{"compound": "Cu₂MgY₂", "space_group": "P4/mbm", "method": "r2SCAN", "V/N [Å^3/atom]": 21.6, "measured": "volume 21.76 Å³/atom (diffraction)"}
{"compound": "chalcopyrite LiInTe2", "space_group": "I-42d", "method": "r2SCAN+rVV10", "V/N [Å^3/atom]": 32.7}
{"compound": "GaRu₂V", "space_group": "Fm3̄m", "method": "r2SCAN", "V/N [Å^3/atom]": 13.3}
{"compound": "Fe₃Ti", "space_group": "Pm3̄m", "method": "r2SCAN", "V/N [Å^3/atom]": 12.6}
{"compound": "CaY₃", "space_group": "Pm3̄m", "method": "r2SCAN+rVV10", "V/N [Å^3/atom]": 35.3}
{"compound": "Pb₃Sr₂", "space_group": "P4/mbm", "method": "r2SCAN", "V/N [Å^3/atom]": 34.9, "measured": "volume 34.18 Å³/atom (293 K, diffraction)"}
{"compound": "RbSiF5", "space_group": "R32", "method": "r2SCAN", "V/N [Å^3/atom]": 16.7}
{"compound": "AcAuSe2", "space_group": "R-3m", "method": "r2SCAN", "V/N [Å^3/atom]": 26.8}